Simulation summary

We ran PET-OMat-S (machine-learned potential) on FeCoZn (space group P3m1) and found that its volume is 11.9 Å³/atom.
When KPtO6I (space group P312) is calculated with TM, the volume is 15.5 Å³/atom.
When ordered NaTaSe1.5S0.5 (space group P3m1) is calculated with DFT (LDA), the volume is 18.6 Å³/atom.
We ran DFT-r2SCAN on Zr2PtNi3Si4 (space group P-4m2) and found that its volume is 14.1 Å³/atom.
When tantalum monophosphide (space group I41md) (under uniaxial strain of +1.6% in the [110] direction) is calculated with DFT-PBEsol, the volume is 15.6 Å³/atom.
We ran MS-PBEl on ordered LaPd2Ga0.5Al1.5 (space group P-4m2) (under uniaxial strain of -1.2% in the [001] direction) and found that its volume is 19.6 Å³/atom.
We ran PET-OMat-S (machine-learned potential) on ordered MnAl1.5Ga1.5 (space group C222) (ε_biax = -1.2% in the (001) plane) and found that its volume is 14.1 Å³/atom.
When TiNbSb (space group I4/mmm) is calculated with DFT-r2SCAN, the volume is 19.5 Å³/atom.
When moncheite (platinum ditelluride) (ε_biax = +1% in the (0001) plane) is calculated with DFT (LDA), the volume is 24.1 Å³/atom. Experiment gives unstrained PtTe2 (P-3m1) a volume of 24.43 Å³/atom (diffraction).
We ran DFT-PBEsol on Ni3Cu3Ga2 (space group Pmmm) and found that its volume is 11.4 Å³/atom.
When AgPbSeF (space group P4/nmm) (ε_biax = +1% in the (001) plane) is calculated with PET-OMAD-S (machine-learned potential), the volume is 19.6 Å³/atom.
We ran BEEF-vdW on CdGeI4 (space group C2/m) and found that its volume is 40.6 Å³/atom.
When CePdIn2 (space group Cmcm) is calculated with DFT-PBEsol, the volume is 22.0 Å³/atom.
When TiAlMo12 (space group P2/m) (at 12 GPa) is calculated with EAM (force field), the volume is 15.1 Å³/atom.
We ran EAM (force field) on Ti2CuAl (space group Pmmm) (+3% biaxial strain in the (001) plane) (remark: doubtful: it relaxed to a cell whose proportions differ from the given one's by over 8%) and found that its volume is 16.6 Å³/atom.
When RuCu4Ag4 (space group I4/mmm) is calculated with DFT-HSE06, the volume is 15.0 Å³/atom.
When ZrNi2Si2 (space group I4/mmm) is calculated with DFT-r2SCAN, the volume is 13.6 Å³/atom. In the lab, ZrNi2Si2 (I4/mmm) shows a volume of 13.61 Å³/atom (diffraction).
When PbSbSe2I (space group C2/m) (under 1.5 GPa pressure) is calculated with DFT-HSE06, the volume is 31.5 Å³/atom.
When SrMg2Bi2O8 (space group R-3) is calculated with DFT-HSE06, the volume is 14.1 Å³/atom.
We ran DFT-r2SCAN on ZnS (space group P3m1) and found that its volume is 19.6 Å³/atom. In experiments on ZnS (16-layer polytype, P63mc), the volume is 19.78 Å³/atom (diffraction).
We ran MEAM (force field) on MnFe (space group P-6m2) (P-6m2 order with 56% unlike pairs) and found that its volume is 12.2 Å³/atom.
We ran DFT-PBEsol on tetragonal perovskite monostrontium ruthenate (space group I4/mcm) (under 4.5 GPa pressure) and found that its volume is 11.6 Å³/atom. When SrRuO3 (Pnma) at ambient pressure is measured, the volume is 12.08 Å³/atom (diffraction).
We ran PET-OMat-S (machine-learned potential) on Cu3SiTe4 (space group I-42m) and found that its volume is 26.2 Å³/atom.
We ran DFT-PBEsol on NaAuTeSe2 (space group C2/c) and found that its volume is 25.9 Å³/atom.
We ran DFT-PBEsol on lutetium sesquisulfide (space group Pnma) and found that its volume is 19.6 Å³/atom.
When InBiV2O8 (space group I-4) is calculated with DFT-r2SCAN, the volume is 11.9 Å³/atom.
When Ni5InP (space group P4/mmm) is calculated with OFR2, the volume is 12.0 Å³/atom.
When Co4PdCu (space group P-6) is calculated with DFT-r2SCAN, the volume is 11.7 Å³/atom.
We ran SevenNet-l3i5 (machine-learned potential) on MnFeCo3Ni3 (space group Cmmm) and found that its volume is 10.9 Å³/atom.
When Ti3AlTe6 (space group R-3) is calculated with PET-OMat-S (machine-learned potential), the volume is 26.2 Å³/atom.
We ran BEEF-vdW on V2GaB (space group P63/mmc) and found that its volume is 12.6 Å³/atom.
When Zr3Te2 (space group I4/mmm) (ε_biax = +3% in the (001) plane) is calculated with r2SCAN+D3(BJ), the volume is 26.4 Å³/atom.